crystal; space group; system; measured; theory; remark; result
MgCdZn2Te3Se; Cm, no. 8; -; -; r2SCAN meta-GGA; -; "mean electronic dielectric constant ε_∞ 6.695; directionally averaged long-wavelength refractive index 2.587"
SnGe3O8; Immm, no. 71; -; -; r2SCAN meta-GGA; -; "mean electronic dielectric constant ε_∞ 4.094; directionally averaged long-wavelength refractive index 2.023"
Li2MgCdAs2; P-4m2, no. 115; -; -; DFT (PBEsol); doubtful; "mean electronic dielectric constant ε_∞ 10.61; orientation-averaged phonon thermal conductivity at 300 K 3.813 W/m-K; lattice thermal conductivity perpendicular to the c axis at 300 K 4.189 W/m-K; lattice thermal conductivity in the c direction at 300 K 3.060 W/m-K; lattice thermal conductivity (κ_xx + κ_yy + κ_zz)/3 at 300 K with one isotope per element 3.878 W/m-K; directionally averaged long-wavelength refractive index 3.257"
HfSi2Ge3N8; C2/m, no. 12; -; -; DFT (PBEsol); doubtful; "mean electronic dielectric constant ε_∞ 7.263; directionally averaged long-wavelength refractive index 2.695"
NaLiHg2I6; Cm, no. 8; -; -; r2SCAN meta-GGA; -; "mean electronic dielectric constant ε_∞ 4.487; directionally averaged long-wavelength refractive index 2.118"
ZnCdGeSe4; I-4; -; -; EV93; -; "mean electronic dielectric constant ε_∞ 6.258; directionally averaged long-wavelength refractive index 2.502"
aluminum orthovanadate; Cmcm, no. 63; -; -; DFT-LDA; -; "mean electronic dielectric constant ε_∞ 4.149; directionally averaged long-wavelength refractive index 2.037"
Mg2CdHgSe4; I-4; -; -; DFT (PBEsol); doubtful; "mean electronic dielectric constant ε_∞ 6.709; directionally averaged long-wavelength refractive index 2.590"
KLiZnTe2; I-4m2, no. 119; -; -; DFT (PBEsol); -; "mean electronic dielectric constant ε_∞ 6.353; directionally averaged long-wavelength refractive index 2.521; n_e − n_o -0.150"
Rb2ZrF4Cl2; C2/m; -; -; r²SCAN+D3(BJ); -; "mean electronic dielectric constant ε_∞ 2.333; directionally averaged long-wavelength refractive index 1.527"
MgIn2HfO6; R3, no. 146; -; -; r²SCAN+D3(BJ); -; "mean electronic dielectric constant ε_∞ 4.052; directionally averaged long-wavelength refractive index 2.013; n_e − n_o -0.061"
Sc2S2Te; Immm, no. 71; -; -; DFT (PBEsol); doubtful; "mean electronic dielectric constant ε_∞ 11.16; directionally averaged long-wavelength refractive index 3.341"
Ba4Te3S; Pm-3m, no. 221; -; -; r2SCAN meta-GGA; -; "mean electronic dielectric constant ε_∞ 5.100; directionally averaged long-wavelength refractive index 2.258; n_e − n_o 0.000"
Rb2HfIBr5; I4mm, no. 107; sheared by +0.75% between the [110] and [001] axes; -; r2SCAN meta-GGA; -; "mean electronic dielectric constant ε_∞ 3.248; directionally averaged long-wavelength refractive index 1.802"
BeCdSnSiP4; I-4; -; -; r²SCAN+D3(BJ); -; "mean electronic dielectric constant ε_∞ 9.780; directionally averaged long-wavelength refractive index 3.127"
Ca2MgAl2Se6; P1, no. 1; -; -; DFT (PBEsol); -; "mean electronic dielectric constant ε_∞ 5.028; directionally averaged long-wavelength refractive index 2.242"
CsHgBiBr3Cl3; P1, no. 1; constrained to the RbHgBiBr3Cl3 lattice; -; r²SCAN+D4; -; "mean electronic dielectric constant ε_∞ 3.307; directionally averaged long-wavelength refractive index 1.819"
macedonite (lead titanium oxide); -; sheared by +0.75% between the [001] and [100] axes; unstrained PbTiO3 (P4mm): electronic permittivity 6.25, refractive index 2.668 (ceramic, at 633 nm, 300 K, ellipsometry); DFT-LDA; -; "mean electronic dielectric constant ε_∞ 6.565; directionally averaged long-wavelength refractive index 2.562"
Al2Se3; Cc; -2% biaxial strain in the (001) plane; -; HLE16; -; "mean electronic dielectric constant ε_∞ 4.858; directionally averaged long-wavelength refractive index 2.204"
K2HfH6; P-62m, no. 189; -; -; HLE16; -; "mean electronic dielectric constant ε_∞ 3.352; directionally averaged long-wavelength refractive index 1.831; n_e − n_o 0.246"
TlInBr3; R3, no. 146; -; -; DFT (PBEsol); -; "mean electronic dielectric constant ε_∞ 5.591; directionally averaged long-wavelength refractive index 2.365"
Mg4Hg2Te3S3; P1, no. 1; -; -; DFT (PBEsol); doubtful; "mean electronic dielectric constant ε_∞ 6.728; directionally averaged long-wavelength refractive index 2.594"
copper aluminium disulphide; P4_2/m, no. 84; -; CuAlS2 (chalcopyrite, I-42d): refractive index 2.4; r2SCAN meta-GGA; -; "mean electronic dielectric constant ε_∞ 4.149; directionally averaged long-wavelength refractive index 2.037; n_e − n_o 0.099"
SiGe2S6; Fdd2; -; -; r2SCAN meta-GGA; -; "mean electronic dielectric constant ε_∞ 4.154; directionally averaged long-wavelength refractive index 2.038"